Simulation summary

GeSiO4 (P21, #4) ((001) in-plane biaxial strain of -1.6%) was studied in HSE06@PBE, where its calculated smallest direct gap equals 6.122 eV. Fe2BiScO6 (R3, #146) (AFM stacking of FM (0001) layers) was studied in r2SCAN+rVV10, where its calculated smallest direct gap equals 1.763 eV. Within GW (G0W0@PBE), beta-Cu2BaS2 is found to have a calculated smallest direct gap of 0.804 eV. When Cu2BaS2 (α, Pnma) is measured, the band gap is 2.3 eV. Within PBE, Zn2CdS3 (P3m1, #156) ((0001) in-plane biaxial strain of +1.2%) is found to have a calculated smallest direct gap of 1.397 eV. Pb3Se2Te (P-6m2, #187) was studied in PW91, where its calculated smallest direct gap equals 0.838 eV. Within HSE06@PBE, Al4Se3S (P3m1, #156) is found to have a calculated smallest direct gap of 3.056 eV. GaInS2 (R3m, #160) ((0001) in-plane biaxial strain of +2%) was studied in GW (G0W0@PBE), where its calculated smallest direct gap equals 1.385 eV. Within HSE06@PBE, GeSi3 (Cm) (+1% uniaxial strain along [100]) is found to have a calculated smallest direct gap of 1.267 eV. SnMg2GeO6 (R3, #146) was studied in PBE+D3, where its calculated smallest direct gap equals 3.126 eV. tetragonal PbTiO3 (P4mm) was studied in PBEsol0, where its calculated smallest direct gap equals 4.532 eV. Within HSE06, CdZn4Te5 (I-4m2) is found to have a calculated smallest direct gap of 1.799 eV. PbCs2F6 (Fm-3m, #225) (in the unit cell of Cs2GeF6) was studied in HSE06@PBE, where its calculated smallest direct gap equals 5.534 eV. Within HSE06@PBE, PtPdS4O10 (P-1, #2) is found to have a calculated smallest direct gap of 2.045 eV. CuPt-ordered AlGaAs2 (R3m, #160) (at a pressure of 0.5 GPa) was studied in HSE06@PBE, where its calculated smallest direct gap equals 1.426 eV. Within PBE, ScAlO3 (R32) (-0.75% biaxial strain in the (10-10) plane) is found to have a calculated smallest direct gap of 4.481 eV. ZnPbO2 (Pmma, #51) was studied in LDA, where its calculated smallest direct gap equals 0.849 eV. HfZrO4 (Pc) was studied in GW (G0W0@PBEsol), where its calculated smallest direct gap equals 5.866 eV. Within GFN1-xTB (tight binding), WS2 (P63/mmc, #194) (uniaxially strained by +1% along [11-20]) is found to have a calculated smallest direct gap of 2.080 eV. Measurements on unstrained WS2 (P63/mmc) find a smallest direct gap of 2.0 eV (300 K, A exciton transition energy, exciton binding not added). Within LDA, Cu2ScGaO4 (P-3m1) is found to have a calculated smallest direct gap of 1.708 eV. Within r²SCAN, HfZrGe2O8 (I-4) is found to have a calculated smallest direct gap of 4.839 eV. Within PBE, a sheet of AlCl3 (+3% biaxial strain in its plane) is found to have a calculated smallest direct gap of 5.310 eV. CaFe2O4-type Co2CaO4 (uniaxially strained by -1% along [100]) was studied in HSE06, where its calculated smallest direct gap equals 3.488 eV. SnGeO4 (Cmmm, #65) was studied in LDA, where its calculated smallest direct gap equals 1.205 eV. TaNb3N4 (Pmm2) was studied in PBE, where its calculated smallest direct gap equals 0.652 eV. Within HSE06@PBE, AlGaIn2Se6 (Cm, #8) is found to have a calculated smallest direct gap of 1.501 eV. ZrHf3Se8 (Amm2, #38) was studied in r²SCAN, where its calculated smallest direct gap equals 0.614 eV. Within PBE, Cs2AgCuO2 (C2/m) is found to have a calculated smallest direct gap of 1.282 eV. K4PbI6 (Pbam) (on the lattice of Tl4PbI6) was studied in LAK, where its calculated smallest direct gap equals 3.576 eV. Within HSE06@PBE, SeI (Aea2) is found to have a calculated smallest direct gap of 2.081 eV. Within HSE06, GeMg2Se3 (P-3m1) is found to have a calculated smallest direct gap of 1.816 eV. Within PBE, ZnMg2O3 (P-3m1, #164) is found to have a calculated smallest direct gap of 2.981 eV. LaOI (P4/nmm, #129) was studied in PBEsol, where its calculated smallest direct gap equals 3.225 eV. In the lab, it shows an optical gap of 4.82 eV (powder, diffuse reflectance edge).